Compound	Symmetry	System	Functional	Volume [Å3/atom]	experiment
WMo2NiB3	Cmcm	-	r2SCAN	10.3	-
tetragonal ordered GeTe₀.₈Se₀.₂	#139	-	HSE06+D3	24.2	-
perovskite barium zirconium sulfide	-	-	r2SCAN+rVV10	24.9	-
monoclinic barium manganese vanadium oxide Ba₁₆Mn₇VO₃₂	#8	-	r2SCANh	14.7	-
monoclinic copper magnesium indium telluride CuMgInTe₃	#8	-	r2SCAN	31.5	-
orthorhombic lanthanum nickel sulfide La₂NiS	#63	-	r2SCAN+rVV10	24.4	-
monoclinic bismuth orthoborate	#14	-	r2SCAN+rVV10	12.9	volume 13.07 Å³/atom (diffraction)
hexagonal hafnium aluminum carbide Hf₅Al₃C	#193	-	r2SCAN+rVV10	17.9	-
monoclinic Ba₃RhZn₃ intermetallic	#12	-	r2SCAN	30.3	-
tetragonal Ag₂GeMgTe₄	#121	-	HSE06	32.1	-
trigonal SeTeTi	#156	-	r2SCAN+D4	25.1	-
orthorhombic scandium copper zinc nitride Sc₂₄CuZn₁₂N₁₂	#38	no spin	r2SCAN	15.0	-
tetragonal barium bismuth oxide Ba₄Bi₂O	#107	-	r2SCAN+rVV10	37.1	-
tetragonal LiRh₄Al₃ intermetallic	#139	-	r2SCAN	12.9	-
tetragonal titanium tin oxide TiSnO₄	#109	no spin	r2SCAN+U+rVV10	11.2	-
trigonal VFe₃Al₂ intermetallic	#164	-	r2SCAN	12.1	-
SrSi2B2O8	P-1	-	r2SCAN+rVV10	9.1	SrSi2B2O8 (Pnma): volume 11.08 Å³/atom (diffraction)
ZrSiSb	P4/nmm	-	r2SCAN	20.4	-
rhombohedral copper tin antimonide CuSn₂Sb₃	#160	-	r2SCAN+rVV10	25.7	-
cubic ordered Ge₀.₁₂₅Si₀.₈₇₅	#215	-	r2SCANh	20.4	-
tetragonal AsGeNb	#129	-	PBEsol	16.6	-
monoclinic CKO₃Rb	#14	-	HSE06	16.9	-
orthorhombic barium palladium arsenide Ba₂Pd₅As₃	#72	-	r2SCAN	21.2	-
orthorhombic Al₁₆As₃₁Ga₁₆N	#42	-	r2SCANh	22.2	-